- monoclinic CsRbH₄N₂ (space group Pm), under biaxial strain of -3% in the (001) plane: PBEsol (remark: without LO-TO splitting) ω_max(Γ) 3346 cm-1
- tetragonal HfPtO₄ (space group I4₁md), in the GePtO₄ lattice: r2SCAN (remark: without LO-TO splitting) ω_max(Γ) 979 cm-1
- rhombohedral Be₂Zn₃Se₄Te (space group R3m): PBEsol (remark: without LO-TO splitting) ω_max(Γ) 541 cm-1
- orthorhombic Li₄CuNI₂ (space group Immm): HSE06 (remark: without LO-TO splitting) ω_max(Γ) 614 cm-1
- tetragonal CaPtGeSi₂ (space group I4mm): PET-OMat-S (machine-learned potential) (remark: without LO-TO splitting) ω_max(Γ) 338 cm-1
- Y2AgF8 (space group C2/m), on the lattice of La2AgF8: PBEsol (remark: without LO-TO splitting) ω_max(Γ) 406 cm-1
- monoclinic CdSn₂I₆ (space group C2/m): r²SCAN+rVV10 (remark: without LO-TO splitting) ω_max(Γ) 140 cm-1
- CdBiSbF8 (space group Cm): PET-MAD-S 1.6+D3(BJ) (machine-learned potential) (remark: without LO-TO splitting) ω_max(Γ) 547 cm-1
- SrNiRuGe2 (space group I-4m2), -1.5% biaxial strain in the (001) plane: r2SCAN (remark: without LO-TO splitting) ω_max(Γ) 294 cm-1
- rhombohedral Si₃Ge₇ (space group R3m), under biaxial strain of -1% in the (0001) plane: Tersoff (force field) (remark: without LO-TO splitting) ω_max(Γ) 509 cm-1
- monoclinic CO₂ (space group C2): r2SCAN (remark: without LO-TO splitting) ω_max(Γ) 1316 cm-1; vs experiment: CO2 (alpha-CO2 (cubic), Pa-3): highest zone-centre phonon 2344 cm⁻¹ (film, 65 K, infrared transmission spectroscopy)
- rhombohedral Ba₂BiTaO₆, pressurized to 15 GPa: PBEsol (remark: without LO-TO splitting) ω_max(Γ) 839 cm-1
- Li2BaSrSb2 (space group P-3m1): PET-OMAD-S+D3(BJ) (machine-learned potential) (remark: without LO-TO splitting) ω_max(Γ) 367 cm-1
- rhombohedral K₄ZnSb₂ (space group R3̄m), (101̄0)-plane biaxial strain: +2%, cell clamped out of plane: HSE06 (remark: without LO-TO splitting) ω_max(Γ) 269 cm-1
- Al4N3P (space group P3m1), on the lattice of Ga4N3P: r2SCAN (remark: without LO-TO splitting) ω_max(Γ) 729 cm-1
- trigonal BiTeF (space group P3m1), +1.6% [112̄0] uniaxial strain, lateral dimensions fixed: SevenNet-0+D3(BJ) (machine-learned potential) (remark: doubtful: it relaxed to a cell whose proportions differ from the given one's by over 8%; without LO-TO splitting) ω_max(Γ) 168 cm-1